Simulation summary

| Compound | Space group | System | Theory | Remark | Result | lab value |
|---|---|---|---|---|---|---|
| monoclinic TiCu3O4 (titanium copper oxide) | P2/m | neutral vacant Cu site (site 1 of 3), 32-atom simulation cell | GGA-PBEsol | - | density of states within about 0.4 eV of the Fermi level 0.393 states/eV per atom; spin polarisation near the Fermi level 4.21 %; net spin moment of the cell 2.962 μB; largest spin moment on one atom 0.413 μB | - |
| rhombohedral BaB2GeO6 | R-3 | S substituting for O, substitution level 1/24 | HSE | - | lattice constant a 4.902 Å; lattice constant c 17.62 Å; mean distance from the doped site to its nearest neighbour 1.820 Å; change in volume per atom 3.347 % | - |
| Ti6C3S2 | C2/m | - | MACE-MPA-0 (machine-learned potential) | - | shear modulus (Hill average) 88.23 GPa; Young's modulus (Hill average) 219.3 GPa; highest zone-centre vibration of the computed cell 515.3 cm⁻¹; Poisson's ratio (Hill average) 0.243; longitudinal speed of sound in a polycrystal 7.630 km/s; transverse speed of sound in a polycrystal 4.447 km/s | - |
| trigonal GeBi4STe6 | P-3m1 | Br substituting for Te (site 3 of 3), substitution level 1/18 | HSE | doubtful: it includes the strain energy of another functional's geometry | substitution energy 0.01 eV | - |
| Mg2YAs2 (magnesium yttrium arsenide) | - | film with its surfaces parallel to the (11-20) planes, ca. 11 Å thick, in the ordered crystal's own setting | HSE | - | work function 3.28 eV | - |
| tetragonal PdPtNi2Ge2 (palladium platinum nickel germanide) | P4mm | Si substituting for Ge (next to 4 Ni, 1 Pd and 4 Pt), substitution level 1/8 | r²SCAN | - | substitution energy -0.79 eV | - |
| Cd4ZnSe2Te3 | Imm2 | (010) surface, 8.8 Å film | BEEF-vdW | - | ionization potential 5.56 eV | - |
| tetragonal Rh-Cu compound Rh8Cu | I4/mmm | - | mBEEF | - | calculated band gap 0.00 eV | - |
| BaAu3Tl3 | Pmmn | - | HSE | - | energy of formation -0.34 eV per atom | - |
| tetragonal Cs3MnH5 (cesium manganese hydride) | I4/mcm | neutral H self-interstitial, 36-atom supercell, elemental reference states | r²SCAN+rVV10 | - | defect formation energy 0.15 eV | - |
| rhombohedral TlCoB2O6 | R-3 | - | DD-PBE0 | - | calculated widest gap near the Fermi level 3.521 eV; calculated gap between filled and empty levels 3.521 eV | - |
| CuInTe2 | I-42d | Sc substituting for Cu, 1 in 8 | HSE | doubtful: the moment doesn't fit the electron count, so bands are partly filled on this k-mesh | calculated widest gap near the Fermi level 0.715 eV; calculated gap between filled and empty levels 0.000 eV; net spin moment of the cell 0.734 μB; largest spin moment on one atom 0.269 μB | undoped CuInTe2 (chalcopyrite, I-42d): band gap = 0.95 eV (298 K) |
| NbNi8 | - | (100) film, about 11 Å thick ({110} on the underlying cubic axes) | DFT-LDA | doubtful | work function 4.60 eV | - |
| orthorhombic WMoSSe3 | Pmm2 | Sb substituting for S, substitution level 1/8 | rVV10 | doubtful | net spin moment of the cell 0.224 μB; largest spin moment on one atom 0.038 μB | - |
| Sc3CP | Cmcm | (110) surface, 13.3 Å film | r²SCAN+D3(BJ) | - | surface energy 2.05 J/m² | - |
| rhombohedral LiNbO3 | R3c | Ta substituting for Li, substitution level 1/14 | r²SCAN | - | lattice constant a 5.164 Å; lattice constant c 13.97 Å; mean distance from the doped site to its 6 nearest neighbours 1.998 Å; change in volume per atom 1.644 % | - |
| In5Ga2As3Sb4 | Cm | neutral As vacancy (next to 4 In), 42-atom cell | r²SCAN | - | mean outward shift of the defect site's first shell of neighbours -0.383 Å; largest shift of a host atom 1.085 Å | - |
| wurtzite InSb | P63mc | - | HSE | - | calculated widest gap near the Fermi level 0.540 eV; calculated gap between filled and empty levels 0.540 eV | InSb (F-43m): band gap = 0.16 eV |
| orthorhombic BaSrCo3O5 (barium strontium cobalt oxide) | Imm2 | - | PET-OMat-S (machine-learned potential) | - | shear modulus (Hill average) 47.40 GPa; Young's modulus (Hill average) 123.6 GPa; highest zone-centre vibration of the computed cell 560.3 cm⁻¹; energy of mixing from Sr2Co3O5 and Ba2Co3O5 in the Immm structure 0.695 meV/atom; Poisson's ratio (Hill average) 0.304; longitudinal speed of sound in a polycrystal 5.403 km/s | - |
| tetragonal Mg-V-Ru compound MgVRu2 (110) | P4/mmm | t_film = 4.2 Å | HISS | doubtful: it includes the strain energy of another functional's geometry | surface energy 2.58 J/m² | - |
| rhombohedral Pt-Sn compound Pt2Sn5 (10-11) | R-3m | t_film = 7.8 Å | GGA-PBEsol | doubtful | density of states within about 0.2 eV of the Fermi level 0.454 states/eV per atom | - |
| α-Pt2Si | - | Ag substituting for Si, substitution level 1/8 | GGA-PBEsol | - | density of states within about 0.4 eV of the Fermi level 0.276 states/eV per atom | - |
| bcc Fe | Im-3m | substitutional Pd, Pd doping level: 3.12% | r²SCAN | - | lattice constant a 2.877 Å; mean distance from the doped site to its 8 nearest neighbours 2.543 Å; change in volume per atom 1.002 % | - |
| trigonal Zr-Ru-Al compound ZrRuAl | P31m | neutral vacant Zr site, 27-atom simulation cell | DFT-LDA | - | density of states within about 0.4 eV of the Fermi level 0.665 states/eV per atom | - |